Simulation summary

With HSE06, we obtain for Pb$_{3}$Zn$_{2}$HgTe$_{6}$ in C2/m, monoclinic a computed E$_{gap}$ of 0.0 eV. With v2-sregTM, we obtain for CsPb$_{2}$F$_{5}$ in I4/mmm, tetragonal (uniaxial strain ε = +0.8% along [100]) a computed E$_{gap}$ of 3.7 eV. In the lab, ZnO2 (Pa-3) shows a band gap of 4.6 eV (nanostructure, optical absorption). With TASK, we obtain for ZnO$_{2}$ in Pa$\bar{3}$, cubic a computed E$_{gap}$ of 3.5 eV. Experiment gives Mg0.25Zn0.75O (alloy, wurtzite, P63mc) a band gap of 3.8 eV (film, 300 K, optical absorption). Calculations on ordered Mg$_{0.25}$Zn$_{0.75}$O in P$\bar{4}$3m, cubic (uniaxial strain ε = -1.5% along [001]) with HSE06 yield a computed E$_{gap}$ of 3.0 eV. With DD-r2SCANH+SOC, we obtain for CdSiBr$_{6}$ in R$\bar{3}$, rhombohedral a computed E$_{gap}$ of 2.8 eV. Calculations on Hf3SnS8 in P2 with HSE06 yield a computed E$_{gap}$ of 0.9 eV. Calculations on GaAl$_{2}$PAs$_{2}$ in P3m1, trigonal (P = 4 GPa) with LDA yield a computed E$_{gap}$ of 1.0 eV. Calculations on HfPt$_{2}$S$_{5}$Se in P3m1, trigonal with LAK yield a computed E$_{gap}$ of 0.9 eV. With PBEsol, we obtain for Au$_{2}$CrO$_{2}$ in P$\bar{3}$m1, trigonal a computed E$_{gap}$ of 0.0 eV. Calculations on InMnGaF6 in P312 (+3% biaxial strain in the (0001) plane) with GW (G0W0@r2SCAN) yield a computed E$_{gap}$ of 6.2 eV. With r2SCAN, we obtain for K2SnSe3 in P-1 a computed E$_{gap}$ of 2.1 eV. When unstrained ZnTe (F-43m) is measured, the band gap is 2.3 eV (300 K). With HSE06, we obtain for ZnTe in F$\bar{4}$3m, cubic (applied [001]–[110] shear of +4.5%) a computed E$_{gap}$ of 2.1 eV. Calculations on CdIn$_{2}$GeAs$_{4}$ in I$\bar{4}$2m, tetragonal (cell parameters taken from CdIn$_{2}$SiAs$_{4}$) with SG4 yield a computed E$_{gap}$ of 0.0 eV. In the lab, Al0.25Ga0.25In0.5P (alloy, F-43m) at ambient pressure shows a band gap of 2.25 eV (disordered alloy, at direct-indirect crossover composition). With DD-r2SCANH, we obtain for In2GaAlP4 in P3m1 (at 4 GPa) a computed E$_{gap}$ of 1.9 eV. Calculations on CaLi in Pm$\bar{3}$m, cubic with GW (G0W0@PBEsol) yield a computed E$_{gap}$ of 0.0 eV. With PBEsol, we obtain for YScAl$_{2}$N$_{4}$ in C2/m, monoclinic a computed E$_{gap}$ of 0.7 eV.